DFT results

DFT-r2SCAN predicts that cubic Ba2 Nb1 O6 Ta1 (Fm-3m) has a plasma energy of 4.20 eV, an RMS Fermi velocity of 5.66 ×10⁵ m/s and a ρλ of 16.3 ×10⁻¹⁶ Ω m².
DFT-r2SCAN predicts that cubic Cr2 Hg1 S4 (Fd-3m) has a VB effective density of states at 300 K of 6.3e+20 cm⁻³, a spacing between the uppermost valence band and the next one of like spin of 0.00 eV and an energy distance to the opposite-spin VBM of 0.08 eV.
DFT-r2SCAN predicts that tetragonal Ag1 Ba2 Ge3 Zn4 (P-4m2) has a ρ × λ (worst axis) of 41.4 ×10⁻¹⁶ Ω m².
r²SCAN+rVV10 gives triclinic Mn(C₃H₆O)₂(SCN)₂ (P-1) a Pugh's ratio B/G of 2.36, a longitudinal sound velocity vL of 3.64 km/s, a transverse acoustic velocity of 1.90 km/s, a mean sound velocity vm of 2.12 km/s, a Debye temperature θD of 282 K and a minimum lattice contribution to the thermal conductivity of 0.82 W/m-K.
DFT-r2SCAN predicts that orthorhombic Bi1 Hf1 Li1 S4 (Imma) has an elastic constant C44 of 31.2 GPa, an elastic constant C55 of 31.5 GPa and an elastic constant C66 of 16.1 GPa.
DFT-r2SCAN predicts that tetragonal Al1 Ba1 Mg1 Zn2 (I4mm) has an unscreened free-carrier plasma energy ħω_p of 4.78 eV, a smallest eigenvalue of the unscreened plasma frequency tensor of 4.46 eV, a lowest plasmon frequency of 10.51 eV, a plasmonic FOM (−Re ε/Im ε) at 633 nm of 0.75, a fraction of incident sunlight absorbed by an opaque specimen of 35 % and a T_lum (film thickness 10 nm) of 33 %.
DFT-r2SCAN predicts that orthorhombic In1 Zn4 (Cmcm) has a plasma energy of 8.74 eV, an RMS Fermi velocity of 12.6 ×10⁵ m/s, a ρλ of 8.59 ×10⁻¹⁶ Ω m², a minimum unscreened plasma frequency of 7.81 eV, a largest principal value of ωp of 9.58 eV and a ρ0λ along the best axis of 7.58 ×10⁻¹⁶ Ω m².
DFT-r2SCAN gives lindgrenite (Cu₃Mo₂O₈(OH)₂) a VB effective density of states at 300 K of 6.8e+20 cm⁻³, a spacing between the uppermost valence band and the next one of like spin of 0.00 eV and an energy distance to the opposite-spin VBM of 0.00 eV.
r²SCAN+rVV10 gives Ag2FeSnSe4 (Pmn21) an average Bader volume of Ag of 23.4 Å³, an average Bader volume of Fe of 14.5 Å³, an average Bader volume of Sn of 21.9 Å³ and an average Bader volume of Se of 30.9 Å³.
DFT-r2SCAN predicts that tetragonal In4 Pd3 Ru1 (P4/mmm) has an ε′(633 nm) of -6.1 and an absorptive part ε2 of the complex permittivity for 633 nm light of 11.
r²SCAN+rVV10 gives triclinic H10 N3 O2 P1 S1 (P-1) an average volume per atom of 9.3 Å³ per atom. In the lab, H10 N3 O2 P1 S1 (P-1) shows a volume of 9.70 Å³/atom (diffraction).
r²SCAN+rVV10 gives rhombohedral Br12 La7 N1 (R-3) an average volume per atom of 31.8 Å³ per atom.